Calculated properties

V2Ru4ZnSi (space group P4/nmm, no. 129) by r2SCAN meta-GGA → DOS within ~0.4 eV of EF 0.260 states/eV per atom
Sr2PdPt5Al4 (space group Cmmm, no. 65) by HSE06 hybrid DFT (remark: doubtful) → DOS within ~0.4 eV of EF 0.199 states/eV per atom
CrTa4ZrB6 (space group P2/m, no. 10) by optB86b-vdW → DOS within ~0.4 eV of EF 0.301 states/eV per atom
BaFeCoP2 (space group F222, no. 22) by r2SCAN meta-GGA → DOS within ~0.4 eV of EF 0.479 states/eV per atom, energy relative to the ordered I-4m2 structure 0.865 meV/atom
Ti4Mn3Fe (space group I4/mmm, no. 139), uniaxial strain ∥ [001]: -0.8% by DFT (PBEsol) → DOS within ~0.4 eV of EF 1.048 states/eV per atom, elastic strain energy 0.879 meV/atom, longitudinal stress in uniaxial tension (+) or compression (−) -2.644 GPa
Ni4Co4Si3Ge (space group Pm, no. 6) by DFT (PBEsol) → DOS within ~0.4 eV of EF 0.809 states/eV per atom
BaPdGa (space group P21/c, no. 14), in the CaPdGa lattice by HISS → DOS within ~0.4 eV of EF 0.405 states/eV per atom
Cs2KVBr6 (space group Fm-3m), no spin by MS2 (remark: doubtful: the average over energy may be far from the value at the Fermi level itself, and can even change the other way) → DOS within ~0.4 eV of EF 0.831 states/eV per atom
Cu2ZnSnS4 (space group Ama2) by PBEsol+D3(BJ) → DOS within ~0.4 eV of EF 0.282 states/eV per atom
TiMo3Se6Te2 (space group Imm2, no. 44), under 2 GPa pressure by r2SCAN+rVV10 → DOS within ~0.4 eV of EF 0.404 states/eV per atom
VSn3S8 (space group P3m1, no. 156) by vdW-DF-cx → DOS within ~0.4 eV of EF 0.250 states/eV per atom, spin polarisation in the vicinity of the Fermi level 78.67 %, largest atomic spin magnetic moment 1.209 μ_B
oxyvanite (trivanadium pentoxide), under 7.5 GPa pressure by DFT (PBEsol) → DOS within ~0.4 eV of EF 0.654 states/eV per atom, spin polarisation in the vicinity of the Fermi level 67.23 %, largest atomic spin magnetic moment 1.517 μ_B; vs measured: V3O5 (P2/c) at ambient pressure: ordered moment 1.28 μB (for V, 1.5 K, neutron powder diffraction)
CrTi2NbN4 (space group Cm, no. 8), all spins aligned parallel by r2SCAN meta-GGA → DOS within ~0.4 eV of EF 0.390 states/eV per atom, spin polarisation in the vicinity of the Fermi level 0.76 %, largest atomic spin magnetic moment 2.299 μ_B
NbCo6Al5 (space group Cmmm) by WC → DOS within ~0.4 eV of EF 0.572 states/eV per atom, spin polarisation in the vicinity of the Fermi level 22.78 %, largest atomic spin magnetic moment 0.412 μ_B
Ba6NiAu (space group P-31c, no. 163) by HSE06 hybrid DFT → DOS within ~0.4 eV of EF 0.762 states/eV per atom, G_VRH 7.81 GPa, E_VRH 19.43 GPa, elastic constant C11 22.64 GPa, elastic constant C12 7.41 GPa, elastic constant C13 6.50 GPa
Sr3Cu2Fe2O5S2 (space group I4/mmm, no. 139), (001) in-plane biaxial strain of +2% by r2SCAN meta-GGA → DOS within ~0.4 eV of EF 0.226 states/eV per atom, spin polarisation in the vicinity of the Fermi level -43.50 %, largest atomic spin magnetic moment 3.967 μ_B, elastic strain energy 7.925 meV/atom, half-trace of the in-plane stress tensor (compression negative) 4.308 GPa
Co6Mg3Al2Si (space group Immm), at 4.5 GPa by DFT-LDA → DOS within ~0.4 eV of EF 0.642 states/eV per atom
Sn6Ge5Si (space group P3m1, no. 156), -2.4% equibiaxial strain in (0001), other strain components zero by HSE06 hybrid DFT → DOS within ~0.4 eV of EF 0.128 states/eV per atom
Ru5Co2Ni5 (space group C2/m, no. 12), in the Fe5Co2Ni5 lattice by DFT (PBEsol) → DOS within ~0.4 eV of EF 1.220 states/eV per atom, spin polarisation in the vicinity of the Fermi level 0.10 %, largest atomic spin magnetic moment 0.538 μ_B
TaVSi6C8 (space group Pm), +3% uniaxial strain along [100], other dimensions held by LAK → DOS within ~0.4 eV of EF 0.148 states/eV per atom, spin polarisation in the vicinity of the Fermi level 39.99 %, largest atomic spin magnetic moment 1.293 μ_B
Ba3Mn2FeO9 (space group P3m1, no. 156), (0001) in-plane biaxial strain of -0.75% by DFT (PBEsol) → DOS within ~0.4 eV of EF 0.399 states/eV per atom, spin polarisation in the vicinity of the Fermi level 34.81 %, largest atomic spin magnetic moment 2.972 μ_B, elastic strain energy 1.516 meV/atom, half-trace of the in-plane stress tensor (compression negative) -2.604 GPa
Ni2Mo3O8 (space group P63mc, no. 186) by DFT (PBEsol) (remark: doubtful: this method may have relaxed the cell to another structure than the given one) → DOS within ~0.4 eV of EF 0.412 states/eV per atom, spin polarisation in the vicinity of the Fermi level -36.16 %, largest atomic spin magnetic moment 1.457 μ_B; vs measured: ordered moment 1.47 μB (hexagonal, polar honeycomb M2Mo3O8 type, single crystal, for Ni, 2 K, single-crystal neutron diffraction)
Fe12NiPd3 (space group Pm-3m, no. 221), in the Fe12Co3Ni lattice by AM05 → DOS within ~0.4 eV of EF 1.081 states/eV per atom, spin polarisation in the vicinity of the Fermi level -54.82 %, largest atomic spin magnetic moment 2.706 μ_B
copper manganite (space group Fd-3m, no. 227), noncollinear tetrahedral spin configuration by DFT-LDA → DOS within ~0.4 eV of EF 0.646 states/eV per atom, largest atomic spin magnetic moment 2.224 μ_B, energy relative to the ferromagnetically initialized state 97.43 meV per Mn atom
pentaniobium trisilicide (space group I4/mcm, no. 140), uniaxial strain ∥ [100]: +1.5% by DFT (PBEsol) → DOS within ~0.4 eV of EF 0.435 states/eV per atom, elastic strain energy 3.740 meV/atom, longitudinal stress in uniaxial tension (+) or compression (−) 4.991 GPa
Ta2Re2S7Te (space group P3m1, no. 156) by rev-vdW-DF2 → DOS within ~0.4 eV of EF 0.665 states/eV per atom
MnFe6Al5 (space group Cmmm, no. 65) by DFT (PBEsol) → DOS within ~0.4 eV of EF 1.209 states/eV per atom, largest atomic spin magnetic moment 1.878 μ_B
SrCaMg2Cu4 (space group P4/mmm, no. 123), uniaxial strain ∥ [100]: +2% by r2SCAN meta-GGA → DOS within ~0.4 eV of EF 0.413 states/eV per atom, elastic strain energy 0.830 meV/atom, longitudinal stress in uniaxial tension (+) or compression (−) 0.811 GPa
InAl2N2As (space group P3m1), on the lattice of GaAl2N2As by vdW-DF2 → DOS within ~0.4 eV of EF 0.222 states/eV per atom
HfZrTi2S4Se4 (space group C2/m) by DFT-LDA → DOS within ~0.4 eV of EF 0.348 states/eV per atom
Fe14CoPb (space group Cmmm) by optPBE-vdW → DOS within ~0.4 eV of EF 0.926 states/eV per atom, spin polarisation in the vicinity of the Fermi level -3.27 %, largest atomic spin magnetic moment 2.359 μ_B
PtTi (space group P4/mmm) by LDA (VWN) → DOS within ~0.4 eV of EF 0.980 states/eV per atom